DFT results

* GaBO3 (P6322), (20-21) surface: DFT (r2SCAN) surface energy γ 1.08 J/m2
* SSe<sub>8</sub> (#5), interstitial H atom: the study of a defect (r2SCAN+rVV10, against HSE06's band edges) ΔE<sub>f</sub> of the defect at midgap under optimal growth conditions for its formation 1.67 eV
* Ag6BiO8(CO3) (Cc): DFT (r2SCAN) calculated VBM–CBM gap 0.00 eV
* In<sub>3</sub>SSe<sub>2</sub> (#58): r2SCAN+rVV10 volume 25.4 Å^3/atom
* Cu<sub>3</sub>Li<sub>5</sub>Te<sub>4</sub> (#215): r2SCAN+rVV10 E<sub>form</sub> -0.70 eV/atom
* Cu<sub>2</sub>FHf<sub>4</sub>KP<sub>2</sub>Se<sub>2</sub>Si<sub>4</sub> (#139): r2SCAN+rVV10 mean specific surface energy of the Wulff polyhedron 0.34 J/m2, dominant facet family's share of the equilibrium crystal shape (ECS) area 83 %, flatness of the equilibrium crystal habit 10.37, Wulff shape elongation 1, equilibrium crystal shape (ECS) sphericity Ψ 0.44
* Mg<sub>9</sub>P<sub>20</sub>PdSi<sub>10</sub> (#1): G0W0 with spin-orbit coupling calculated VBM–CBM gap 1.25 eV
* Ba12TiO8(O2)6 (I4/mmm): DFT (r2SCAN) E<sub>form</sub> -2.49 eV/atom
* lithium aluminum telluride (#33), (010) surface, against: water: HSE06, as a correction to r2SCAN+rVV10 IP_HSE06 6.15 eV, electron affinity χ calculated with HSE06 3.02 eV
* CaH2 (P-3m1): HSE06+D3 total magnetic moment per atom 0.00 μB/atom
* CaCuFS (#129): DFT (r2SCAN) E<sub>form</sub> -2.29 eV/atom
* CsPd4As2 (R-3m): DFT (r2SCAN) total magnetic moment per atom 0.00 μB/atom
* Cd<sub>2</sub>Cu<sub>3</sub>Ga (#194): DFT (r2SCAN) theoretical density 9.06 g/cm³, decomposition energy ΔE<sub>d</sub> (compound minus competing phases) 11 meV/atom, E<sub>coh</sub> 2.85 eV/atom, DOS at E<sub>F</sub> 0.18 per eV per atom
* Cu<sub>2</sub>O<sub>9</sub>Si<sub>4</sub> (#14): r2SCAN+U+rVV10 mean specific surface energy of the Wulff polyhedron 0.57 J/m2, dominant facet family's share of the equilibrium crystal shape (ECS) area 77 %
* Ge2TeS (P21/c): r2SCAN+rVV10 E<sub>form</sub> -0.12 eV/atom
* NiPdV<sub>6</sub> (#200): DFT (r2SCAN) total magnetic moment per atom 0.00 μB/atom
* HfPtSn (#216): DFT (r2SCAN) volume 21.2 Å^3/atom; vs experiment: volume = 20.94 Å³/atom (diffraction)
* BeCd<sub>3</sub>Se<sub>4</sub> (#215): r2SCAN+rVV10 calculated VBM–CBM gap 1.61 eV
* ordered Hg<sub>0.25</sub>Zn<sub>0.75</sub>Te (#156): hybrid DFT (HSE06) calculated minimum direct band gap 1.30 eV, calculated band gap with SOC 0.98 eV
* C<sub>11</sub>Cd<sub>8</sub>V<sub>16</sub> (#166), (0001) surface: PET-MAD machine learning force field (MLFF) energy of nondissociative H<sub>2</sub>O adsorption at MLFF-relaxed geometries -0.35 eV
* S<sub>3</sub>Se<sub>4</sub>Ta<sub>4</sub>Te (#160): r2SCAN+D4 E<sub>form</sub> -0.98 eV/atom
* RbNaLi6Si8O20 (P2/m): r2SCAN+rVV10 volume 12.6 Å^3/atom
* Y2Ta3Ge4 (P41212): DFT (r2SCAN) shear modulus G 96 GPa, modulus of elasticity in tension 235 GPa
* cubic yttrium hydride oxide (#216): DFT (r2SCAN) incompressibility 133 GPa
* Ca<sub>2</sub>CrO<sub>6</sub>Ti (#14): r2SCAN+U volume 10.8 Å^3/atom
* BCTaW (#63): DFT (PBEsol) total magnetic moment per atom 0.00 μB/atom
* C<sub>2</sub>N<sub>4</sub>Sn (#60), (001) surface: r2SCAN+rVV10 surface energy γ 0.71 J/m2
* MgFeV2O8 (P-1): r2SCAN+U E<sub>form</sub> -2.19 eV/atom
* SrAl2O4 (P21), neutral O vacancy, O-rich: r2SCANh ΔE<sub>f</sub> 6.54 eV
* Be2SiCN4 (I-4): hybrid DFT (HSE06) calculated VBM–CBM gap 4.95 eV
* Mg9Ni6Ga4O21 (P1): hybrid DFT (HSE06) (remark: the magnetic order is undecided) total magnetic moment per atom 0.00 μB/atom
* AuCsIn<sub>4</sub> (#129): r2SCAN+rVV10 E<sub>form</sub> -0.25 eV/atom